Calculated properties

Nb4CN3 in Pm-3m by rVV10 -> mean atomic volume 11.4 A^3/atom
Sc3In2AlN6 in P2/m by PET-OMat-S+D3(BJ) (machine-learned potential) -> Hill shear modulus 133.2 GPa, aggregate Young's modulus Y (VRH) 325.1 GPa, largest normal-mode wavenumber at the simulation cell's Brillouin-zone center 646.0 1/cm, mixing energy relative to Sc5AlN6 and In5AlN6 in the P2/m structure 36.10 meV atom⁻¹, VRH Poisson's ratio 0.221, aggregate compressional wave velocity V_P 7.967 km s⁻¹
(001)-oriented B20 CoGe surface, film 9.3 angstroms in thickness by PET-OMat-S (machine-learned potential) -> γ_surf 1.26 J/m^2
L12 FePd3 in Pm-3m, (111) surface, 6.6 Å film by PBEsol -> magnetic moment per atom 1.04 Bohr magnetons per atom
(100)-oriented Al3NAs2 surface in I-4m2, film 7.5 angstroms in thickness by PBE -> E_vac − E_CBM 4.22 eV
2H-MoSSe in P63mc, Nb substituting for Mo, 1 in 8 by PBE+D3(BJ) -> theoretical widest band gap in the vicinity of the Fermi level 0.533 eV, theoretical E_gap (HOMO-LUMO) 0.000 eV; vs observed: MoSSe (P3m1): optical gap 1.68 eV (film, 1 layer, photoluminescence)
ZrN in P63/mmc, neutral N vacancy (V(N)), calculated in a cell of 36 atoms by LDA -> D(E) averaged from about 0.4 eV below to about 0.4 eV above E_F 0.299 states/eV per atom
(100)-oriented PtCuAl4 surface in I422, film 12.1 angstroms in thickness by LDA -> theoretical bandgap energy 0.00 eV